DFT results

Q: What does PBE give for As1 Cu3 Se4 in I-42m (-0.75% (100) biaxial strain)?
A: The unit cell dimension c is 11.11 Å, the ρ is 5.458 g cm⁻³, the average distance from each atom to its closest neighbor is 2.417 Å, the shortest Se–neighbor distance in the first coordination shell is 2.402 Å, the d_max from Se to its first coordination shell is 2.502 Å and the ε_⊥ (normal to the (100) plane) is 0.936 %.
In experiments on unstrained As1 Cu3 Se4 (I-42m), a = 5.57, c = 10.957 Å (298 K) and the density is 5.61 g/cm³.

Q: What does PBE+D3(BJ) give for ZrSSe in P-6m2 (remark: doubtful)?
A: The unit cell dimension c is 12.20 Å.

Q: What does PBE give for Bi1 Na1 O2 in P4mm (remark: doubtful)?
A: The unit cell dimension c is 3.933 Å.

Task: estimate the PBEsol result for Al2 Bi1 La1 O6 in P4_2/mcm (uniaxially strained by +0.5% along [100]).
Answer: unit cell dimension c 7.604 Å, ρ 7.682 g cm⁻³, average distance from each atom to its closest neighbor 2.016 Å, shortest Al–neighbor distance in the first coordination shell 1.901 Å, d_max from Al to its first coordination shell 1.906 Å and mean ε_trans -0.117 %

Task: estimate the PBEsol result for alpha-YbH2.
Answer: unit cell dimension c 6.558 Å, ρ 9.058 g cm⁻³, average distance from each atom to its closest neighbor 2.233 Å, shortest Yb–neighbor distance in the first coordination shell 2.171 Å and d_max from Yb to its first coordination shell 2.495 Å
Measurements on it find a = 5.871, b = 3.561, c = 6.763 Å (diffraction, on the paper's own axes) and a density of 8.09 g/cm³ (orthorhombic).

Task: estimate the r²SCAN result for P1 Ta1 in I4_1md (uniaxially strained by -1.6% along [100]).
Answer: unit cell dimension c 11.47 Å, ρ 11.23 g cm⁻³, average distance from each atom to its closest neighbor 2.522 Å, shortest Ta–neighbor distance in the first coordination shell 2.518 Å, d_max from Ta to its first coordination shell 2.529 Å and mean ε_trans 0.510 %
When unstrained P1 Ta1 (I41md) is measured, a = 3.318, c = 11.339 Å (295 K, powder X-ray diffraction) and the density is 11.1 g/cm³ (given as specific gravity).

Q: What does r²SCAN give for hexagonal VSi2 (-1.5% (10-10) biaxial strain)?
A: The unit cell dimension c is 6.226 Å, the ρ is 4.866 g cm⁻³, the average distance from each atom to its closest neighbor is 2.440 Å, the shortest V–neighbor distance in the first coordination shell is 2.457 Å, the d_max from V to its first coordination shell is 2.668 Å and the ε_⊥ (normal to the (10-10) plane) is 0.537 %.
In the lab, unstrained VSi2 (CrSi2 type, P6222) shows a density of 4.71 g/cm³ (X-ray density). In the lab, unstrained VSi2 (hexagonal, CrSi2 type, P6222) shows a = 4.562, c = 6.359 Å.

Task: estimate the PBEsol result for Fe2 Ni9 Pt1 in P4/mmm (+3% (100) biaxial strain).
Answer: unit cell dimension c 10.85 Å, ρ 10.32 g cm⁻³, average distance from each atom to its closest neighbor 2.449 Å, shortest Ni–neighbor distance in the first coordination shell 2.419 Å, d_max from Ni to its first coordination shell 2.650 Å and ε_⊥ (normal to the (100) plane) -3.656 %